Computed values

Crystal, Symmetry, System, expt., Method, Cell volume per atom [Å^3/atom]
AgIn6Bi, P4/mmm, -, -, r2SCAN meta-GGA, 25.8
PtCu4Ni2, P-1, -, -, HSE06 hybrid DFT, 12.0
ordered Ge0.5Si3.5C, Cm, -, -, GFN1-xTB (tight binding), 17.6
ordered Mg0.2Hg0.8S, P3m1, P3m1 order with 10% unlike pairs, -, HSE06 hybrid DFT, 25.4
Cs2NaMnH6, P-3m1, -1.5% biaxial strain in the (0001) plane, -, MACE-MPA-0 (machine-learned potential), 18.3
rock-salt gallium nitride, Fm-3m, -1.5% biaxial strain in the (110) plane, unstrained GaN (P63mc): volume 11.52 Å³/atom (diffraction), N12, 9.0
Zn2InSb2, I4/mmm, -1.2% biaxial strain in the (110) plane, -, r²SCAN+SOC, 25.2
Co5PdNi2, R3m, at 5 GPa, -, DFT (PBEsol), 10.8
Ba3Sn5, Cmcm, +1% biaxial strain in the (001) plane, unstrained Ba3Sn5 (Cmcm): volume 34.51 Å³/atom (diffraction), DFT (PBEsol), 34.2
Na2ZnSnSe4, I-42m, I-42m order with 100% unlike pairs, -, HSE06 hybrid DFT, 24.5
SnS, P21/m, -1.5% biaxial strain in the (010) plane, unstrained SnS (Pnma): volume 24.19 Å³/atom (diffraction), HSE06 hybrid DFT, 24.3
Nb9AsO25, P4/n, +1.5% uniaxial strain along [110], -, DFT (PBEsol), 13.6
ordered In0.875Ga0.125Se0.5S0.5, P3m1, at 2 GPa, -, r²SCAN+D3(BJ), 25.8
Li3NbS2Se2, Cmm2, -, -, r2SCAN meta-GGA, 29.0
YScSe2O6F2, Pm, +1.6% biaxial strain in the (010) plane, -, r2SCAN meta-GGA, 16.0
SrMnAs2, I4/mmm, at 1.5 GPa, -, DFT (PBEsol), 20.9